## Ga1 Ge1 I5 in P-1
r²SCAN+D4 results
mass density: 4.44 g/cm3
signed distance to the hull of all other phases (positive above): 40 meV/atom

## Ag2 Se1 in Cmcm, NM calculation
r²SCAN results
enthalpy of formation: -0.11 eV atom⁻¹
lab value: Ag2 Se1 (P212121): formation enthalpy = -43 kJ/mol (298 K, thermochemical tables)